DFT results

Formula & Space group & Case & Functional & Remark & Result & observed \\
\hline
cubic Mn3ZnN & Pm-3m, cubic & - & revPBE & not the ground state & density of states within about 0.2 eV of the Fermi energy 0.911 states/eV per atom; electron spin polarization in an energy window around EF -19.70 %; maximum local spin moment 1.557 μ_B & ordered moment 0.617 μB (cubic, for Mn, 4.2 K, Mn I site) \\
tetragonal Sr2SnPbO6 & I4/m, tetragonal & - & PBEsol & without LO-TO splitting & highest phonon wavenumber at q = 0 (without LO–TO splitting) 681 cm^-1 & - \\
rhombohedral Sc2In3Al2N7 & R3m, rhombohedral & [0001] axis strained uniaxially by +1% & PBEsol & - & hole effective mass (harmonic mean over directions) 0.583 m0; strain energy per atom 1.249 meV atom⁻¹; uniaxial tensile stress (negative in compression) 3.826 GPa & - \\
trigonal ordered In0.25Ga0.75Te & P3m1, trigonal & +1.6% equibiaxial strain in (0001) & PET-OMAD-S+D3(BJ) (machine-learned potential) & - & volume per atom 30 Å3/atom & - \\
monoclinic ZrSi2N4 & Pm, monoclinic & - & PBEsol & - & volume per atom 12 Å3/atom & - \\
orthorhombic Ba2LaCu2TlO7 & Pmm2, orthorhombic & [001] axis strained uniaxially by +0.5% & r2SCAN & doubtful & density of states within about 0.4 eV of the Fermi energy 0.134 states/eV per atom & - \\
InS & - & sheet, +4.5% uniaxial strain along a shortest lattice vector & PBEsol & - & EA 4.7 eV & - \\
CsPbCl3 & Pm-3m & on the lattice of CsHgCl3 & PET-OMat-S (machine-learned potential) & - & Voigt–Reuss–Hill shear modulus 12.73 GPa; VRH Young's modulus 35.04 GPa; elastic stiffness c11 103.8 GPa; elastic stiffness c12 18.92 GPa; elastic stiffness c44 3.90 GPa; Poisson's ratio (Voigt–Reuss–Hill average) 0.376 & unstrained CsPbCl3 (Pm-3m): C44 5.04 GPa (by ultrasound); unstrained CsPbCl3 (cubic perovskite, Pm-3m): shear modulus 5.67 GPa (323 K, Hill average of single-crystal constants, pulse ultrasonic elastic constants), Poisson's ratio 0.373 (single crystal, 323 K, isotropic Hill average from single-crystal elastic constants, ultrasonic pulse) \\
monoclinic MoNbVSi6 & P2, monoclinic & - & PBE & - & volume per atom 14 Å3/atom & - \\
orthorhombic HInO2 & Pmn2_1, orthorhombic & -3.6% equibiaxial strain in (001) & PET-OMat-S (machine-learned potential) & - & strain energy per atom 19.56 meV atom⁻¹; average in-plane normal stress (+ tensile, − compressive) -8.826 GPa & - \\
rhombohedral ReMn2AlO6 & R3, rhombohedral & - & PBE+U & - & maximum local spin moment 4.590 μ_B & - \\
MoP & P-6m2 & - & SevenNet-l3i5 (machine-learned potential) & - & lowest zone-centre optic mode frequency (negative when imaginary) 331.8 cm^-1 & - \\
monoclinic MgBi2SnO6 & Cm, monoclinic & pressure: 7.5 GPa & PBE & - & volume per atom 13 Å3/atom & - \\
trigonal S & P3_121, trigonal & - & r2SCAN & - & volume per atom 27 Å3/atom & S (Fddd): volume 25.76 Å³/atom (298 K, diffraction) \\
trigonal Mg2GeO4 & P-3m1, trigonal & [11-20] axis strained uniaxially by -0.8% & PET-MAD-S 1.6+D3(BJ) (machine-learned potential) & - & volume per atom 11 Å3/atom & unstrained Mg2GeO4 (Fd-3m): volume 10.01 Å³/atom (diffraction) \\
MgNiS2 & Fd-3m & - & LDA & - & net magnetization 0.2 μ_B/atom & - \\